{"formula": "Cu3PTe4", "sg": "I-42m, #121", "case": "Cu-site Cd (site 1 of 2), 1 in every 12 substituted", "xc": "PBEsol", "substitution energy [eV]": -0.16}
{"formula": "Zr2CN", "sg": "P4/mmm, #123", "case": "(110) slab, 11.5 Å thin film", "xc": "PBEsol", "surface energy [J/m²]": 1.68}
{"formula": "hexagonal TiB2", "case": "Ti-site Sc, 1 in every 8 substituted", "xc": "MACE-MPA-0 (machine-learned potential)", "substitution energy [eV]": 0.85}
{"formula": "Fe2GeSi", "sg": "P21", "xc": "SevenNet-0 (machine-learned potential)", "shear modulus (Hill average) [GPa]": 48.78, "Young's modulus (Hill average) [GPa]": 130.9, "Poisson's ratio (Hill average)": 0.341, "longitudinal speed of sound in a polycrystal [km/s]": 5.213, "transverse speed of sound in a polycrystal [km/s]": 2.558, "elastic Debye temperature [K]": 375.4}
{"formula": "Sn2Ge2SeS2Te", "sg": "Pm", "xc": "rSCAN", "remark": "doubtful: it includes the strain energy of another functional's geometry", "energy of mixing from Sn2Ge2Se3Te and Sn2Ge2S3Te in the Pm structure [meV/atom]": -0.233}
{"formula": "cubic CsI", "case": "(110) slab, 13.2 Å thin film", "xc": "PBE", "ionization energy [eV]": 4.95, "experimental value": "CsI (Pm-3m): ionisation energy = 6.45 eV (photoelectric threshold)"}
{"formula": "ZrSiC2", "sg": "R3m, #160", "case": "C-site N (next to 1 Si), 1 in every 14, with +3.6% equibiaxial strain parallel to (0001) in the ordered crystal's frame", "xc": "PBEsol", "substitution energy [eV]": -2.48}
{"formula": "TaMo2CrN4", "sg": "P-6m2", "case": "neutral Cr vacancy, 32-atom cell, from the pure elements", "xc": "LDA", "remark": "doubtful: it includes the strain energy of another functional's geometry", "formation energy [eV]": 2.35}
{"formula": "hcp Ni", "xc": "r²SCAN+rVV10", "calculated band gap [eV]": 0.00, "experimental value": "Ni (Fm-3m): band gap = 0 eV (a metal, no gap)"}
{"formula": "PtHfS2Se2", "sg": "Pm, #6", "case": "neutral S vacancy (next to 1 Hf and 2 Pt), 24-atom supercell, referenced to the pure elements", "xc": "SCAN", "remark": "doubtful: it includes the strain energy of another functional's geometry", "formation energy [eV]": 1.90}
{"formula": "AuGa", "sg": "Pnma", "xc": "PET-OMat-S (machine-learned potential)", "remark": "doubtful: it relaxed to a cell whose proportions differ from the given one's by over 8%", "formation energy [eV per atom]": -0.24}
{"formula": "Ga2TeSe", "sg": "P-6m2", "xc": "PBE+D4", "elastic constant C44 [GPa]": 11.30}
{"formula": "Zr6CN5", "sg": "P2/m, #10", "case": "neutral C-on-N antisite defect (site 2 of 3), 24-site supercell", "xc": "PBEsol", "mean outward shift of the defect site's first shell of neighbours [Å]": -0.015, "largest shift of a host atom [Å]": 0.032}
{"formula": "GaInSbAs", "sg": "R3m, #160", "xc": "SCAN", "density of states within about 0.4 eV of the Fermi level [states/eV per atom]": 0.094}
{"formula": "zinc-blende NbN", "sg": "F-43m", "case": "(110) surface, 8.4 Å film", "xc": "PBE", "density of states within about 0.2 eV of the Fermi level [states/eV per atom]": 0.625}
{"formula": "6R-TaSe2", "case": "atomically thin sheet, 2-layer", "xc": "PBE+D3(BJ)", "remark": "doubtful", "work function [eV]": 5.36, "experimental value": "TaSe2 (P63/mmc): work function = 5.5 eV (film, 4 layers, in-situ ultraviolet photoemission)"}
{"formula": "covellite CuS", "xc": "PBEsol", "lattice constant a [Å]": 3.755, "lattice constant c [Å]": 16.23, "experimental value": "a = 3.8 Å"}
{"formula": "Bi3As5", "sg": "R3m, #160", "case": "neutral Bi-on-As antisite defect (next to 3 Bi), 32-site supercell, μ_Bi at the Bi-rich limit", "xc": "LDA", "remark": "doubtful: it includes the strain energy of another functional's geometry", "formation energy [eV]": 0.30}
{"formula": "HfSeS", "case": "atomically thin sheet", "xc": "r2SCAN", "electron affinity [eV]": 4.97}
{"formula": "LaNbO4", "sg": "I41/a", "case": "Zr substituting for La, 1 in 4", "xc": "PBE", "lattice constant c [Å]": 11.37, "mean distance from the doped site to its 8 nearest neighbours [Å]": 2.272, "change in volume per atom [%]": -7.392}
{"formula": "CuAg2NaI4", "sg": "P-42m, #111", "xc": "PBE", "hole mass (harmonic mean over directions) [m_e]": 0.718, "shear modulus (Hill average) [GPa]": 5.37, "Young's modulus (Hill average) [GPa]": 14.94, "highest zone-centre vibration of the computed cell [cm⁻¹]": 159.0}
{"formula": "orthorhombic PtGe", "case": "(010) slab, 3.7 Å thin film", "xc": "PBEsol", "surface energy [J/m²]": 0.93}
{"formula": "IrNiGe2", "sg": "Pmn21", "xc": "MACE-MPA-0 (machine-learned potential)", "volume [Å³ per atom]": 14.9}
{"formula": "cristobalite-type BAsO4", "case": "neutral O vacancy, 30-atom supercell, referenced to the pure elements", "xc": "PBE", "remark": "doubtful: it includes the strain energy of another functional's geometry", "formation energy [eV]": 1.97}